PET-OMat-S (machine-learned potential) gives BeAu in Pm-3m, No. 221 a volume per atom of 13.0 Å³/atom. Experimentally, BeAu (P213) has a volume of 12.71 Å³/atom (diffraction). PBE gives Zr2BiKO6 in C2/m, No. 12 (+1.5% biaxial strain in the (010) plane, other dimensions held) a direction-averaged hole mass mh (harmonic mean) of 0.696 m0, a total energy per atom referenced to zero strain of 4.883 meV atom⁻¹ and a half-trace of the in-plane stress tensor (compression negative) of 2.695 GPa. PBE gives Hf2WSiO8 in P3m1, No. 156 (remark: doubtful: it includes the strain energy of another functional's geometry) a formation energy of -2.68 eV atom⁻¹. PBEsol predicts that YTaO4 in P-4m2 (remark: without LO-TO splitting) has a highest-frequency Γ mode without LO–TO splitting of 664 1/cm. When YTaO4 (C2/c) is measured, the highest zone-centre phonon is 825 cm⁻¹ (powder, Raman at room temperature). PBEsol predicts that orthorhombic MgGeN2 in Pna2_1, No. 33 (-1.5% uniaxial strain along [001]) has a volume per atom of 11.7 Å³/atom. HSEsol predicts that CO2 in P6_222, No. 180 has a theoretical smallest direct gap of 8.555 eV. PET-MAD-S 1.6 (machine-learned potential) predicts that layered CoLiO2 (-1.5% biaxial strain in the (11-20) plane) has a lowest optical phonon frequency at Γ (imaginary shown as negative) of 241.4 1/cm. PBEsol gives ordered Ga0.8Al0.2As in Imm2, No. 44 (-1.5% uniaxial strain along [100]) a volume per atom of 22.8 Å³/atom. LDA predicts that CdNiPd2 in Pmm2, No. 25 (spins alternating (010) planes) (remark: doubtful) has a D(E) averaged from about 0.4 eV below to about 0.4 eV above EF of 0.950 states/eV per atom. PBEsol gives CaCu5-type Co5La (-1% biaxial strain in the (0001) plane) a total magnetic moment per atom of 1.15 μ_B/atom. As measured, unstrained Co5La (CaCu5 type, P6/mmm) has a saturation moment per atom of 1.18 μB (4.2 K). SevenNet-l3i5 (machine-learned potential) gives AlCu2Ni2 in I4/mmm, No. 139 (remark: doubtful: it relaxed to a cell whose proportions differ from the given one's by over 8%) a formation energy of -0.26 eV atom⁻¹. PBE+D3(BJ) predicts that WTaS4 in P-6m2, No. 187 has a D(E) averaged from about 0.2 eV below to about 0.2 eV above EF of 0.385 states/eV per atom. PBE predicts that ordered Ge0.25Si0.75O2 in C2/m, No. 12 (+1% biaxial strain in the (010) plane) has a theoretical E_gap of 3.49 eV. PBE gives WLaSrRbO6 in F-43m, No. 216 (remark: doubtful) a direction-averaged hole mass mh (harmonic mean) of 2.062 m0. r²SCAN gives AlInN2 in P3m1 an εs of 10.1. PBEsol gives PbSnBa2O6 in P4/mmm, No. 123 (-1% biaxial strain in the (100) plane) (remark: doubtful) a D(E) averaged from about 0.2 eV below to about 0.2 eV above EF of 0.036 states/eV per atom. PET-OMat-S (machine-learned potential) gives Ba2ZrTiS6 in P-3m1 a formation energy of -1.71 eV atom⁻¹. PET-MAD-S 1.6 (machine-learned potential) gives ordered In0.5Al0.5Sb in P-4m2, No. 115 (-1.5% biaxial strain in the (001) plane) (remark: without LO-TO splitting) a highest-frequency Γ mode without LO–TO splitting of 314 1/cm. PBE predicts that beta-Ge3N4 in P63/m (+2.4% uniaxial strain along [0001]) has a cell length a of 8.084 Å, a c of 3.186 Å, a density of 5.045 g/cc, a mean nearest-neighbor separation of 1.855 Å, a shortest Ge nearest-neighbour distance of 1.850 Å and a longest Ge–X distance (X = first-shell neighbor) of 1.874 Å. Experimentally, unstrained Ge3N4 (rhombohedral, R-3) has a density of 5.25 g/cm³ (pycnometry). Experimentally, unstrained Ge3N4 (β, P63/m) has a = 8.032, c = 3.078 Å. PBEsol+D3(BJ) gives a sheet of Sb2Te3 (+3% biaxial strain in its plane) a theoretical smallest direct gap of 0.777 eV. SevenNet-l3i5 (machine-learned potential) gives MgCu2 in Fd-3m (at 15 GPa) a lowest optical phonon frequency at Γ (imaginary shown as negative) of 83.38 1/cm. HSE06 gives LuScO3 in R3m a theoretical E_gap of 4.75 eV. PBE predicts that L10 ZnPd in P4/mmm, No. 123 (+0.8% uniaxial strain along [001]) has a volume per atom of 14.4 Å³/atom. Measurements on unstrained ZnPd (P4/mmm) find a volume of 14.06 Å³/atom (diffraction). PET-OMat-S (machine-learned potential) gives AlRu2Mo in Fm-3m, No. 225 (on the lattice of MoCo2Al) a vL (polycrystal) of 7.309 km s⁻¹, a transverse elastic wave velocity in the polycrystal of 3.391 km s⁻¹ and a θD from the mean sound velocity of 486.8 K.